Formula; Space group; Case; measured; Method; Remark; Formation energy [eV per atom]
In2SeS; R3m; sheet, 1 layer; -; r2SCAN+D3(BJ); doubtful: it includes the strain energy of another functional's geometry; -0.64
2H-molybdenum ditelluride; P63/mmc; 2D sheet, 1 monolayer; -; DFT (LDA); -; -0.26
KSn3P3; Pnma; -; -; DFT-PBE; -; -0.21
CsRbNi2Cl6; P-6m2; -; -; PET-OMat-S (machine-learned potential); -; -1.37
Zr2CSi; Pmc21; -; -; PET-OMat-S (machine-learned potential); -; -0.46
Cs3KF4; Pm-3m; -; -; DFT-r2SCAN; -; -2.84
GaAl2B3As6; Cm; -; -; DFT-PBE; -; -0.04
TaPbSe2; P-6m2; -; -; AM05; doubtful: it includes the strain energy of another functional's geometry; -0.65
Cs4SnGeI11Cl; Cm; -; -; DFT-r2SCAN; -; -1.20
Ti4C2Te3Se; Amm2; -; -; r2SCAN+rVV10; doubtful: it includes the strain energy of another functional's geometry; -0.65
Al2GaB3N3P3; P31m; -; -; DFT-PBE; -; -0.64
CsAgF3 perovskite; I4/mcm; -; -; DFT-PBE; -; -1.87
ScInGeSiO7; P1; -; -; DFT-PBE; doubtful: it includes the strain energy of another functional's geometry; -2.38
rosiaite (lead metaantimonate); -; -; -; DFT-PBE; -; -1.44
pyrite-type PdS2; Pa-3; -; PdS2 (Pbca): formation enthalpy -78 kJ/mol (give or take 0.044, at 298 K); DFT-r2SCAN; -; -0.29
NiClI; R3m; 2D sheet, 1 monolayer; -; PBE+D3(BJ); -; -0.45